First-principles data

- rhombohedral Co4CdSi3 in R3, #146: PET-OMat-S (machine-learned potential) volume 12.2 Å3/atom
- monoclinic Y4SnSbSe2 in P2/m, #10: HSE volume 26.9 Å3/atom
- WIr in Cmmm: HSE volume 14.9 Å3/atom; vs experimental value: WIr (Pmma): volume = 14.78 Å³/atom (diffraction)
- monoclinic Au8Ga3Sn2 in C2/m, #12: GGA-PBEsol volume 20.1 Å3/atom
- Mo2SeTe3 in Pm: rVV10 volume 25.8 Å3/atom
- FeCo3 in I4/mmm: PET-OMat-S (machine-learned potential) volume 11.1 Å3/atom
- orthorhombic ordered Hf0.75Zr0.25RhCuZn in I222, #23: GGA-PBEsol volume 14.7 Å3/atom
- tetragonal RhGaO4 in I4_1md, #109: GGA-PBEsol volume 10.2 Å3/atom
- HfSnGe2O8 in Imm2: GGA-PBEsol volume 10.9 Å3/atom
- Sr5AgZn4 in P4/mmm: GGA-PBEsol volume 28.0 Å3/atom
- orthorhombic Ti3TaW4 in Cmm2, #35: r²SCAN volume 16.3 Å3/atom
- CdZn2HgTe4 in I-4: WC volume 31.1 Å3/atom
- orthorhombic TiCu4 in Pnma, #62: r²SCAN volume 12.3 Å3/atom
- tetragonal ordered BaIn2.5AlGa0.5 in P-4m2, #115: r²SCAN volume 27.4 Å3/atom
- orthorhombic Zn8N4H3F in C222, #21: MS1 volume 10.8 Å3/atom
- orthorhombic Hf4Zr2FeAs2 in Amm2, #38: HSE volume 18.9 Å3/atom
- orthorhombic VMo2RuCN in Imm2, #44: GGA-PBEsol volume 11.3 Å3/atom
- tetragonal Mg4RhAg3 in P4/mmm, #123: GGA-PBEsol volume 16.8 Å3/atom
- NiAs-type ScTe: GGA-PBEsol volume 24.5 Å3/atom
- hexagonal VGe2 in P6_222, #180: PET-OMat-S (machine-learned potential) volume 14.9 Å3/atom
- monoclinic InSnO2 in C2/m, #12: r²SCAN volume 15.8 Å3/atom
- orthorhombic CaNbO3 in Pnma, #62: GGA-PBEsol volume 12.1 Å3/atom
- monoclinic Ga8N2As3PSb2 in C2, #5: PET-MAD-S 1.6 (machine-learned potential) volume 20.1 Å3/atom
- monoclinic Cd6S5Se in Cm, #8: r²SCAN volume 26.0 Å3/atom
- V6Fe7 in R-3m: r²SCAN (remark: doubtful) volume 12.3 Å3/atom
- cubic TiNb3Co8Al4 in Pm-3m, #221: GGA-PBEsol volume 12.6 Å3/atom
- tetragonal V2MoAu in P4/nmm, #129: PET-OMat-S (machine-learned potential) volume 15.2 Å3/atom
- monoclinic In5NAs3Sb in Cm, #8: GGA-PBEsol volume 26.1 Å3/atom
- orthorhombic NiMoO4 in Cmcm, #63: HSE volume 12.8 Å3/atom
- cubic ordered Cd0.75Hg0.25S in Pm-3m, #221: WC volume 20.0 Å3/atom
- orthorhombic YbPtGe in Pnma, #62: SevenNet-0 (machine-learned potential) volume 19.6 Å3/atom
- monoclinic K2NbCl2Br4 in C2/m, #12: GGA-PBEsol volume 29.1 Å3/atom